Calculated properties

We ran rigid-ion Morse (force field) on ordered Sn₀.₅Si₀.₅O₂ [Pc] (-1% biaxial strain in the (001) plane) (remark: doubtful: it relaxed to a cell whose proportions differ from the given one's by over 8%) and found that its atomic volume is 16.4 Å³/atom.

We ran PET-OMat-S (machine-learned potential) on MoW₂O₉ [Cmmm] (-1.5% biaxial strain in the (010) plane) and found that its atomic volume is 15.1 Å³/atom.

When zinc-blende AlAs [F-43m] is calculated with PW91, the atomic volume is 23.9 Å³/atom. Measurements on it find a volume of 22.67 Å³/atom (diffraction).

We ran rev-vdW-DF2 on SnGe3Se3Te [Pm] and found that its atomic volume is 25.8 Å³/atom.

We ran PBE on Ru₄Nb₃Ti [P4/mmm] (-1.2% biaxial strain in the (001) plane) and found that its atomic volume is 15.5 Å³/atom.

We ran MACE-MPA-0 (machine-learned potential) on zinc-blende BeS [F-43m] and found that its atomic volume is 14.4 Å³/atom.

We ran PBEsol on ZnSnS₂ [P4̄m2] and found that its atomic volume is 25.0 Å³/atom.

We ran rigid-ion Morse (force field) on LiNbO3-type SnZnO₃ [R3c] and found that its atomic volume is 11.0 Å³/atom.

When GeSi₂ [C2/c] (-3.6% biaxial strain in the (001) plane) is calculated with Tersoff (force field), the atomic volume is 19.8 Å³/atom.

When TiZrSr₂O₆ [P4/mmm] is calculated with PBE, the atomic volume is 13.4 Å³/atom.

We ran MACE-MPA-0 (machine-learned potential) on AlScBN₃ [P3m1] and found that its atomic volume is 10.2 Å³/atom.

When ordered Sc₀.₂₅Al₀.₇₅N [Pm] is calculated with PET-MAD-S 1.6+D3(BJ) (machine-learned potential), the atomic volume is 11.2 Å³/atom.

We ran PET-OMAD-S+D3(BJ) (machine-learned potential) on Ga₃Fe [P4₂/mnm] (+1% biaxial strain in the (001) plane) and found that its atomic volume is 15.0 Å³/atom. Experiment gives unstrained Ga3Fe (P42/mnm) a volume of 16.07 Å³/atom (diffraction).

When ScZnAlO4 [R3m] (+1.5% biaxial strain in the (0001) plane) is calculated with LDA, the atomic volume is 10.7 Å³/atom.

We ran LDA on Co₃TaTi₂ [P4/mmm] and found that its atomic volume is 12.5 Å³/atom.

We ran MACE-MPA-0 (machine-learned potential) on GaFe₂Mn [I4/mmm] and found that its atomic volume is 11.9 Å³/atom.

When Au₂SrO₄ [I4₁/a] is calculated with PW91, the atomic volume is 14.4 Å³/atom. In experiments on it, the volume is 13.88 Å³/atom (diffraction).

We ran PBEsol on trigonal NbLiO₃ (-1% uniaxial strain along [11-20]) and found that its atomic volume is 10.5 Å³/atom. As measured, unstrained NbLiO3 (R3c) has a volume of 10.62 Å³/atom (293 K, diffraction).

When MgCu2SiO4 [P-3m1] (at 6 GPa) is calculated with MACE-MPA-0 (machine-learned potential), the atomic volume is 10.4 Å³/atom.

When Sn₄PdAu₃ [P2/m] (+1% uniaxial strain along [100]) is calculated with PET-OMat-S (machine-learned potential), the atomic volume is 23.1 Å³/atom.

When wurtzite GaAs is calculated with LDA, the atomic volume is 22.3 Å³/atom. In experiments on GaAs (F-43m), the volume is 22.59 Å³/atom (diffraction).

We ran MACE-MPA-0 (machine-learned potential) on NiFeB [Fmmm] (-3% biaxial strain in the (010) plane) and found that its atomic volume is 8.6 Å³/atom.

We ran PBE on MnP-type FeAs [Pnma] (at 10 GPa) and found that its atomic volume is 12.7 Å³/atom. Measurements on FeAs (Pnma) at ambient pressure find a volume of 13.81 Å³/atom (diffraction).

We ran PBEsol on ZrHf₂CN [R3m] and found that its atomic volume is 14.4 Å³/atom.

When NiRuMo₆ [Pm3̄] (-1.5% uniaxial strain along [001]) is calculated with PBEsol, the atomic volume is 14.5 Å³/atom.

We ran PBE+D3(BJ) on S [P3₂21] (+3% uniaxial strain along [1-100]) and found that its atomic volume is 23.7 Å³/atom. When unstrained S (Fddd) is measured, the volume is 25.76 Å³/atom (298 K, diffraction).

We ran PET-OMat-S+D3(BJ) (machine-learned potential) on VCl₂ [C2/m] (+0.75% biaxial strain in the (001) plane) (remark: doubtful: it relaxed to a cell whose proportions differ from the given one's by over 8%) and found that its atomic volume is 20.9 Å³/atom.

When ZnCd₂S₃ [I4̄m2] (+2% uniaxial strain along [100]) is calculated with LDA, the atomic volume is 22.0 Å³/atom.

When lacunar spinel GaV₄S₈ [F4̄3m] (-0.8% biaxial strain in the (110) plane) is calculated with PBEsol, the atomic volume is 16.7 Å³/atom. Experimentally, unstrained GaV4S8 (F-43m) has a volume of 17.34 Å³/atom (diffraction).

We ran PBE+D3(BJ) on 2H-SnS₂ (+2% biaxial strain in the (0001) plane) and found that its atomic volume is 23.0 Å³/atom.

We ran LDA on Al3AsSb2 [Imm2] and found that its atomic volume is 26.5 Å³/atom.

When Sn₂Cu₃Ag₃ [Pmm2] (-1% biaxial strain in the (001) plane) is calculated with PET-OMAD-S (machine-learned potential), the atomic volume is 16.0 Å³/atom.